Benchmark for NaGaGe2O6 pyroxene

### Volume
| source | value | notes |
|---|---|---|
| DFT (r2SCAN) | 11.4 Å³/atom | calculated |
| MACE-MPA-0 (machine-learned potential) | 12.02 Å³/atom | calculated |
| r²SCANh | 11.31 Å³/atom | calculated |
| hybrid DFT (HSE06) | 11.54 Å³/atom | calculated |
| DFT (PBEsol) | 11.5 Å³/atom | calculated |
| r²SCAN+rVV10 | 11.23 Å³/atom | calculated |
| experiment | 11.46 Å³/atom | 293 K, diffraction |